Calculated properties

* AgAlSnS4 [I-4], +0.8% isotropic strain within the (001) plane: r²SCAN length of lattice vector a 5.834 angstrom, cell length c 10.00 angstrom, density ρ 3.725 g/cm^3, ⟨d_NN⟩ 2.326 angstrom, minimum first-shell coordination distance d_min of Sn 2.417 angstrom, distance from Sn to its farthest first-shell neighbor 2.417 angstrom
* ZrMoN2 [P-6]: r²SCAN length of lattice vector a 5.270 angstrom, cell length c 5.849 angstrom, density ρ 7.620 g/cm^3, ⟨d_NN⟩ 2.098 angstrom
* FeSi-type PdAl: r²SCAN length of lattice vector a 4.864 angstrom, density ρ 7.698 g/cm^3, ⟨d_NN⟩ 2.555 angstrom, minimum first-shell coordination distance d_min of Pd 2.555 angstrom, distance from Pd to its farthest first-shell neighbor 2.995 angstrom; vs measured: a = 4.867 Å (FeSi type (B20), high-temperature phase); PdAl (rhombohedral, R-3): density = 7.75 g/cm³ (298 K, X-ray density, X-ray diffraction)
* Ba2AuCu [R3m], -1.2% [1-100] uniaxial strain: r²SCAN length of lattice vector a 4.581 angstrom, cell length c 24.98 angstrom, density ρ 5.823 g/cm^3, ⟨d_NN⟩ 2.993 angstrom, minimum first-shell coordination distance d_min of Au 2.645 angstrom, distance from Au to its farthest first-shell neighbor 2.662 angstrom
* Sb2AsS2 [C2/m], under 1 GPa: r²SCAN+D3(BJ) length of lattice vector a 10.73 angstrom, unit-cell edge length b 3.935 angstrom, cell length c 12.34 angstrom, density ρ 5.354 g/cm^3, ⟨d_NN⟩ 2.459 angstrom, minimum first-shell coordination distance d_min of S 2.436 angstrom; vs measured: Sb2AsS2 (paakkonenite, C2/m) at ambient pressure: density = 5.21 g/cm³
* Na2TlNbO4 [I-42m]: r²SCAN length of lattice vector a 5.885 angstrom, cell length c 7.626 angstrom, density ρ 5.122 g/cm^3, ⟨d_NN⟩ 2.094 angstrom, minimum first-shell coordination distance d_min of Na 2.314 angstrom, distance from Na to its farthest first-shell neighbor 2.314 angstrom
* ScAg3As2O8 [C2/m], +2% uniaxial strain along [010]: r²SCAN length of lattice vector a 9.029 angstrom, unit-cell edge length b 5.850 angstrom, cell length c 7.168 angstrom, density ρ 5.689 g/cm^3, ⟨d_NN⟩ 1.835 angstrom, minimum first-shell coordination distance d_min of Sc 2.094 angstrom
* Ca3Tl3SeS2Cl3 [Cm]: r²SCAN+rVV10 length of lattice vector a 7.060 angstrom, unit-cell edge length b 12.22 angstrom, cell length c 8.150 angstrom, density ρ 4.847 g/cm^3, ⟨d_NN⟩ 2.843 angstrom, ∠(a, c) of the conventional cell 106.8 °
* delafossite CuAlO2 [R-3m], +0.8% uniaxial strain along [11-20]: r²SCAN length of lattice vector a 2.847 angstrom, cell length c 16.93 angstrom, density ρ 5.113 g/cm^3, ⟨d_NN⟩ 1.870 angstrom, minimum first-shell coordination distance d_min of O 1.860 angstrom, distance from O to its farthest first-shell neighbor 1.911 angstrom; vs measured: unstrained CuAlO2 (R-3m): a = 2.861, c = 16.974 Å (powder X-ray diffraction); unstrained CuAlO2 (delafossite, R-3m): density = 5.06 g/cm³
* Ni3Ge [P63/mmc], +1.2% [1-100] uniaxial strain: r²SCAN length of lattice vector a 5.063 angstrom, cell length c 4.027 angstrom, density ρ 9.314 g/cm^3, ⟨d_NN⟩ 2.483 angstrom, minimum first-shell coordination distance d_min of Ni 2.481 angstrom, distance from Ni to its farthest first-shell neighbor 2.537 angstrom
* Sc2NiZn [P4/mmm]: PBEsol length of lattice vector a 3.187 angstrom, cell length c 6.533 angstrom, density ρ 5.353 g/cm^3, ⟨d_NN⟩ 2.751 angstrom, mean interatomic distance between nickel and its 8 nearest neighbouring atoms 2.716 angstrom
* BaSiP2O8 [C2/m]: r²SCAN length of lattice vector a 7.903 angstrom, unit-cell edge length b 4.974 angstrom, cell length c 7.658 angstrom, density ρ 3.934 g/cm^3, ⟨d_NN⟩ 1.650 angstrom, ∠(a, c) of the conventional cell 94.72 °